Calculated properties

1. BaYAgSe3 (space group Cmcm, orthorhombic): r²SCAN+rVV10 volume 27 Å3/atom; vs experiment: volume 26.36 Å³/atom (diffraction)
2. CaCu4P2 (space group R-3m, rhombohedral): DFT-HSE06 volume 15 Å3/atom
3. SrLaN3 (space group P4/mmm): DFT-r2SCAN volume 17 Å3/atom
4. BiSb2O4I (space group P4/mmm, tetragonal): DFT-r2SCAN volume 18 Å3/atom
5. Fe2P-type BaI2: DFT-r2SCAN volume 43 Å3/atom; vs experiment: BaI2 (Pnma): volume 42.18 Å³/atom (diffraction)
6. Rb2Pd3Te4 (space group Fddd, orthorhombic): DFT-r2SCAN volume 32 Å3/atom
7. K2PtZnO (space group I4mm): DFT-r2SCAN volume 27 Å3/atom
8. K2Zn2AlAs3 (space group P3m1, trigonal): DFT-r2SCAN volume 25 Å3/atom
9. NaZnN (space group P6_3/mmc, hexagonal): rev-vdW-DF2 volume 14 Å3/atom
10. NdIrPt2Be2 (space group Pmma): r²SCAN+rVV10 volume 15 Å3/atom
11. hexagonal Li3Sb (space group P63/mmc): r²SCAN+D4 volume 19 Å3/atom; vs experiment: volume 19.88 Å³/atom (diffraction)
12. KHf4CN4 (space group R-3m, rhombohedral): DFT-r2SCAN volume 13 Å3/atom
13. Ni4P11 (space group Cm): DFT-r2SCAN volume 15 Å3/atom
14. Mg(ClO2)2 (space group C2/c, monoclinic): r²SCAN+rVV10 volume 14 Å3/atom
15. SrSiTeO6 (space group P312, trigonal): DFT-r2SCAN volume 13 Å3/atom
16. Ba2Pd2Tl (space group Immm, orthorhombic): r²SCAN+rVV10 volume 28 Å3/atom
17. half-Heusler LuPdBi (space group F-43m): DFT-r2SCAN volume 24 Å3/atom
18. ZrTiTc (space group I4mm, tetragonal): DFT-r2SCAN volume 18 Å3/atom
19. UTeO5 (space group Imma): r²SCAN+rVV10 volume 16 Å3/atom; vs experiment: UTeO5 (Pca21): volume 15.30 Å³/atom (diffraction)
20. SrIBr (space group Pnma, orthorhombic): r²SCAN+rVV10 volume 33 Å3/atom
21. TiCuGa (space group P6_3/mmc, hexagonal): r²SCAN+rVV10 volume 14 Å3/atom
22. AcNbO4 (space group I41/a): DFT-r2SCAN volume 15 Å3/atom
23. Os2NbGa (space group Fm-3m, cubic): DFT-r2SCAN volume 15 Å3/atom
24. BaAuH (space group P4/nmm, tetragonal): r²SCAN+rVV10 volume 24 Å3/atom